Simulation summary

According to PBE, wurtzite cadmium telluride has a lowest zone-centre optic mode frequency (negative when imaginary) of 27.33 cm⁻¹.
According to PW91, gallium antimonide ((001) biaxial strain, ε = +3%) (remark: without LO-TO splitting) has a top zone-centre optical mode of 204 cm⁻¹. When unstrained GaSb (zinc blende, F-43m) is measured, the highest zone-centre phonon is 225.6 cm⁻¹ (Raman scattering).
At the PBEsol level, GePbCSn [P3m1, #156] shows a density of electronic states g(E) within roughly 0.2 eV on either side of the Fermi level of 0.498 states/eV per atom and an average electron speed at the Fermi level of 6.663 10⁵ m/s.
At the PBEsol level, tungsten trisulphide [P4̄2₁m, #113] shows a volume of 25.0 Å3/atom.
At the BLYP level, a two-dimensional (2D) nanosheet of V₂GeO₂ shows a density of electronic states g(E) within roughly 0.2 eV on either side of the Fermi level of 0.625 states/eV per atom, a near-EF spin polarization of 61.50 % and a maximum local spin moment of 1.680 μ_B.
According to PBEsol, layered LiTiO2 [R-3m] (on the lattice of LiCrO2) (remark: doubtful) has an average electron speed at the Fermi level of 3.970 10⁵ m/s.
At the WC level, MgZn₃O₄ [P3m1, #156] (-1.6% uniaxial strain parallel to [11̄00]) shows an electron effective mass of 0.21 m_0.
According to PBE+D3, B1 lithium chloride has a volume of 16.5 Å3/atom. When LiCl (Fm-3m) is measured, the volume is 17.00 Å³/atom (diffraction).
According to SevenNet-0 (machine-learned potential), Sr₂HfNbO₆ [P4/mmm, #123] has a Hill-averaged shear modulus GH of 71.96 GPa and a polycrystalline Young's modulus (Hill) of 187.9 GPa.
At the CHGNet 0.3.0+D3(BJ) (machine-learned potential) level, GaAl₂N₃ [Immm, #71] (+0.8% uniaxial strain parallel to [100]) shows an E(ε) − E(0) of 0.514 meV per atom and a stress along the uniaxial loading direction (positive for tension) of 2.147 GPa.
According to optB88-vdW, PtPdTeSe3 [Pc] (+1% biaxial strain in the (001) plane) (remark: doubtful: it relaxed to a cell whose proportions differ from the given one's by over 8%) has an E(ε) − E(0) of 1.364 meV per atom and an average of the two in-plane principal stresses (tension taken as positive) of 0.906 GPa.
According to GW (G0W0@PBE), AlB₂N₃ [Cm, #8] (+3.6% shear, axes [010] and [100]) has a calculated bandgap of 3.76 eV.